Calculated properties

- Ga3Al3N5P (#8), +1.5% biaxial strain in the (001) plane: PBE+D4 (remark: doubtful: the gap is so narrow that the bands may be crossed or inverted) computed smallest direct gap 0.061 eV
- ordered Mg0.6Zn0.4O (#166), +3.38% shear strain between [1-100] and [11-20]: DFT-PBE computed smallest direct gap 2.398 eV
- InScAl2N4 (P3m1): DFT-PBE volume 12.9 Å³ per atom
- AlB5P6 (#38), at 6 GPa: rev-vdW-DF2 longest distance from Al to its first shell of neighbours 2.150 Å, change in volume -13.39 %
- InGa3Al2P6 (#156): DFT-PBEsol mean electron effective mass 0.38 electron masses
- NiCu (#187): DFT-PBE (remark: doubtful) density of states within about 0.2 eV of the Fermi level 0.832 states/eV per atom
- Co2ZrSi2 (#139), -2% biaxial strain in the (110) plane: DFT-PBE volume 13.2 Å³ per atom
- ordered Ge2.5Sn0.5N4 (#6), +1% biaxial strain in the (100) plane, other dimensions held: DFT-r2SCAN energy relative to the unstrained cell 3.303 meV/atom, mean in-plane stress, positive in tension 4.034 GPa
- Al3Ga3WO12 (#146): mBJ computed band gap 4.03 eV
- Zn4SiGe3N8 (#1), -1.2% uniaxial strain along [010]: PET-OMAD-S (machine-learned potential) energy relative to the unstrained cell 0.939 meV/atom, uniaxial stress, positive in tension -2.119 GPa
- ZrPI, 2D sheet, +1% biaxial strain in its plane: DFT (LDA) lowest optical phonon at the zone centre (negative if imaginary) 92.03 cm⁻¹
- BaCaZrTiO6 (#216): PBE+U computed band gap 2.59 eV
- CrTiWN3 (#164): PET-OMat-S (machine-learned potential) volume 9.5 Å³ per atom
- fcc nickel, no spin: AM05 volume 10.2 Å³ per atom [experimental value: Ni (Fm-3m): volume 10.94 Å³/atom (293 K, diffraction)]
- FeTaN2 (#187): DFT-PBE density of states within about 0.2 eV of the Fermi level 0.333 states/eV per atom, mean Fermi velocity 1.881 10⁵ m/s, spin polarisation near the Fermi level 45.54 %, largest spin moment on one atom 3.024 μB
- Rb2Ni3S4 (#69), -1.5% uniaxial strain along [010]: DFT-PBEsol longest distance from S to its first shell of neighbours 2.187 Å, mean transverse strain 0.553 %
- CrCoBr4 (#65), at 2 GPa: DFT-PBEsol spin polarisation near the Fermi level 99.95 %, largest spin moment on one atom 3.021 μB
- YbMg2Sb2 (#164), -1.5% biaxial strain in the (0001) plane: PET-OMat-S (machine-learned potential) (remark: doubtful: it relaxed to a cell whose proportions differ from the given one's by over 8%) energy relative to the unstrained cell 3.286 meV/atom, mean in-plane stress, positive in tension -1.311 GPa
- Cu2S (cuprous sulfide) (#141), +2.25% biaxial strain in the (001) plane: DFT-PBEsol strain normal to the (001) plane -2.828 %
- RuTi (#221), on the lattice of RuAl: DFT-PBEsol density of states within about 0.2 eV of the Fermi level 0.254 states/eV per atom, mean Fermi velocity 7.834 10⁵ m/s, shear modulus (Hill average) 140.7 GPa, Young's modulus (Hill average) 366.3 GPa, elastic constant C11 555.0 GPa, elastic constant C12 185.0 GPa
- ordered VSn0.5Ge0.5 (#47), at 8 GPa: BLYP density of states within about 0.2 eV of the Fermi level 0.817 states/eV per atom, mean Fermi velocity 3.702 10⁵ m/s
- Al4P3As (Amm2): rSCAN hole mass (harmonic mean over directions) 0.351 m_e
- TaNbW2C2N2 (#25), +4.5% biaxial strain in the (001) plane: MACE-MPA-0 (machine-learned potential) energy relative to the unstrained cell 86.17 meV/atom, mean in-plane stress, positive in tension 27.04 GPa
- TiPtS2Se2 (#12): PBE+D3(BJ) lattice constant a 12.35 Å, lattice constant b 3.540 Å, lattice constant c 5.922 Å, density 6.603 g/cm³, mean distance to the nearest neighbour 2.454 Å, β of the conventional cell 115.4 °
- La2FeZrS6 (#225): SevenNet-0 (machine-learned potential) volume 20.6 Å³ per atom
- Pb3SSe2 (#164): HSE06@PBE computed band gap 0.57 eV
- Al3PAs2 (#119), +1.2% uniaxial strain along [001]: HSE06@PBE computed smallest direct gap 2.556 eV
- In10GaPb (#5): PET-OMAD-S (machine-learned potential) formation energy 0.03 eV per atom
- CsCl-type AuMn: DFT-r2SCAN (remark: not the ground state) elastic constant C12 114.5 GPa, elastic constant C44 66.75 GPa, largest spin moment on one atom 4.208 μB, Poisson's ratio (Hill average) 0.374, longitudinal speed of sound in a polycrystal 3.630 km/s, transverse speed of sound in a polycrystal 1.626 km/s [experimental value: AuMn (CsCl type, tetragonally distorted at room temperature, P4/mmm): ordered moment 4.6 μB (for Mn, extrapolated to 0 K)]
- W (Im-3m): DFT-PBEsol volume 15.7 Å³ per atom [experimental value: volume 15.85 Å³/atom (298 K, diffraction)]
- Y3AlN4 (#6): optB86b-vdW hole mass (harmonic mean over directions) 0.787 m_e
- HfPtS2Se2 (#44): DFT-PBEsol (remark: doubtful: the gap is so narrow that the bands may be inverted) hole mass (harmonic mean over directions) 0.537 m_e